Calculated properties

olivine-type lithium cobalt phosphate by DFT (LDA) => maximum atom-resolved spin moment 2.560 Bohr magnetons; vs experiment: ordered moment = 3.54 μB (olivine, orthorhombic, single crystal, for Co, 2 K, single-crystal neutron diffraction)
Li2CoCl4 (Cmmm), +0.5% uniaxial strain along [010] by LDA (VWN)+U => maximum atom-resolved spin moment 2.638 Bohr magnetons; vs experiment: Li2CoCl4 (Cmmm): ordered moment = 2.19 μB (for Co, in a crystal that orders only below 7 K, at 3.5 K, by neutron diffraction, on a powder)
cubic spinel cadmium chromite, ↑↓↑↓ spin stacking of (001) planes by DFT (PBE) => maximum atom-resolved spin moment 3.024 Bohr magnetons
PdNiBi2 (Amm2) by DFT (PBE) => maximum atom-resolved spin moment 0.000 Bohr magnetons
Mn2PI (Cm), -3% uniaxial strain along [100] by DFT (r2SCAN) => maximum atom-resolved spin moment 4.054 Bohr magnetons
MnGeO4 (Cmmm), (001) plane strained biaxially by +1% by PBEsol+U => maximum atom-resolved spin moment 2.928 Bohr magnetons
MnTa2NbO8 (Imm2) by hybrid DFT (HSE06) (remark: not the ground state) => maximum atom-resolved spin moment 4.015 Bohr magnetons
iron orthosilicate olivine by PBE+U => maximum atom-resolved spin moment 3.750 Bohr magnetons; vs experiment: ordered moment = 3.88 μB (fayalite, for Fe, 10 K, M1 site, canted, neutron diffraction)
Fe2Pt3Ni3 (P4mm), under uniaxial strain of +1% in the [001] direction by DFT (PBEsol) => maximum atom-resolved spin moment 3.058 Bohr magnetons
AgNiVF6 (P321) by DFT (r2SCAN) => maximum atom-resolved spin moment 1.890 Bohr magnetons
RbFeVF6 (Imma) by PBE+U => maximum atom-resolved spin moment 3.780 Bohr magnetons
Sb2Ti2V2O11 (C2/m) by DFT (r2SCAN) => maximum atom-resolved spin moment 1.050 Bohr magnetons
nickel bromide (P-3m1) by DFT (LDA) => maximum atom-resolved spin moment 1.337 Bohr magnetons; vs experiment: NiBr2 (R-3m): ordered moment = 2 μB (for Ni)
K2AgCrF6 (Fm-3m) by PBE+U => maximum atom-resolved spin moment 2.930 Bohr magnetons
V4Ni4GaSi3 (P-43m) by DFT (PBE) => maximum atom-resolved spin moment 0.760 Bohr magnetons
LiCoRhF6 (P42nm) by PBE+U => maximum atom-resolved spin moment 2.790 Bohr magnetons
Zr3Mo2CrN6 (P3m1) by hybrid DFT (HSE06) (remark: not the ground state) => maximum atom-resolved spin moment 2.323 Bohr magnetons
manganese gallate (Fd-3m) by LDA+U => maximum atom-resolved spin moment 4.430 Bohr magnetons; vs experiment: ordered moment = 3.6 μB (spinel, for Mn, Mn2+ on tetrahedral A sites, neutron diffraction)
CsMnGeO4 (Pna21) by DFT (r2SCAN) => maximum atom-resolved spin moment 3.730 Bohr magnetons
CuIn2GeO6 (P-6m2), (11-20) plane strained biaxially by +3% by DFT (LDA) => maximum atom-resolved spin moment 0.570 Bohr magnetons, elastic strain energy 10.61 meV/atom, ⟨σ∥⟩ (tension positive) 5.236 GPa
Mo6Fe11B5 (C2/m) by DFT (PBE) => maximum atom-resolved spin moment 2.210 Bohr magnetons
Ba3ScFeO6 (R-3c) by PBE+U => maximum atom-resolved spin moment 4.230 Bohr magnetons
CaMnN2 (P63/mmc), spins alternating (10-10) planes by DFT (LDA) => maximum atom-resolved spin moment 2.446 Bohr magnetons
CsMnSnF7 (Cmcm) by PBE+U => maximum atom-resolved spin moment 4.690 Bohr magnetons